Computed values

Within rVV10, monoclinic Mn2F3I (space group No. 8) (remark: not the ground state) is found to have an E_f of -1.8 eV per atom.
ruthenium was studied in GGA-PBEsol (remark: doubtful: the k-mesh, or the interpolation on it, may be too coarse), where its lowest optical-branch frequency at the BZ center (negative for an imaginary mode) equals 199.8 1/cm.
cubic NaLaAuSb (space group No. 216) (using the NaLaAuBi cell parameters) was studied in r²SCAN, where its theoretical energy band gap equals 0.5 eV.
Within rVV10, trigonal ZrSnS3Te (space group No. 156) (remark: without LO-TO splitting) is found to have a highest optical phonon frequency at Γ of 312 1/cm.
Within optB88-vdW, orthorhombic In5AlAs6 (space group No. 25) is found to have a theoretical energy band gap of 0.0 eV.
Within r²SCAN, triclinic La2YScO6 (space group No. 1) (remark: without LO-TO splitting) is found to have a highest optical phonon frequency at Γ of 592 1/cm.
Within PET-OMat-S (machine-learned potential), Pb7SnS8 (space group Fm-3m) is found to have a volume per atom of 27 Å^3/atom.
Ba2Ca4Sr3Mg3 (space group C2/m) was studied in HSE, where its electronic density of states near the Fermi level (within about 0.4 eV) equals 0.891 states/eV per atom, its maximum zone-centre vibrational frequency of the computational cell equals 172.9 1/cm and its enthalpy of mixing ΔH_mix from the P4/mmm end members Ba2SrMg and Ca2SrMg equals 6.949 meV/atom.
Within GGA-PBEsol, tetragonal Cs2AuH5 (space group No. 107) is found to have a C13 of 8.91 GPa, a C33 of 18.41 GPa, a C44 of 5.25 GPa, a νH of 0.311, a polycrystalline longitudinal sound velocity of 2.056 km s⁻¹ and a transverse sound velocity vt of the polycrystalline aggregate of 1.077 km s⁻¹.
Within r²SCAN, hexagonal Fe3Sn (biaxially strained by +2.4% in the (0001) plane, cell otherwise fixed) is found to have a net spin moment of 2.0 μB per atom. When Fe3Sn (P63/mmc) is measured, the net moment is 1.7 μB/atom (at 2 K, by SQUID magnetometry, on a single crystal).
orthorhombic SrCuO2 (space group No. 63) (under +1.2% shear between [010] and [001]) was studied in r²SCAN, where its lowest optical-branch frequency at the BZ center (negative for an imaginary mode) equals 83.62 1/cm.
Within r²SCAN, tetragonal MgMnSn (space group No. 129) is found to have a net spin moment of 1.3 μB per atom.
Within MS-B86bl, tetragonal GaAl3P2Sb2 (space group No. 115) (uniaxial [001] strain of +2%, laterally clamped) is found to have a strain energy Es of 2.109 meV/atom and a uniaxial stress σ (positive in tension) of 2.023 GPa.
monoclinic HfWTi2Si4 (space group No. 6) was studied in HISS+SOC, where its electronic density of states near the Fermi level (within about 0.2 eV) equals 0.346 states/eV per atom.
tetragonal Sr3AsClBr2 (space group No. 123) was studied in HSE (remark: without LO-TO splitting), where its highest optical phonon frequency at Γ equals 163 1/cm.
Within rVV10, rhombohedral graphite (C) (space group R-3m) (+1.12% shear strain between [1-100] and [11-20]) (remark: without LO-TO splitting) is found to have a highest optical phonon frequency at Γ of 1550 1/cm. In experiments on unstrained C (diamond, Fd-3m), the highest zone-centre phonon is 1332 cm⁻¹ (single crystal, Raman).